Computed values

Task: estimate the HSE06 result for barium tungsten oxide (P21/c).
Answer: electronic permittivity 3.80, refractive index 1.95, birefringence 0.083, reflectance below the gap 0.104 and electronic polarisability 10.3 Å³ per formula unit
In the lab, BaWO4 (I41/a) shows a refractive index of 1.84.

Task: estimate the r2SCAN+U and HSE06 result for manganese(II) sulfite (P21/c).
Answer: electronic permittivity 2.94, ionic permittivity 4.28, refractive index 1.72, birefringence 0.068, reflectance below the gap 0.069 and electronic polarisability 6.35 Å³ per formula unit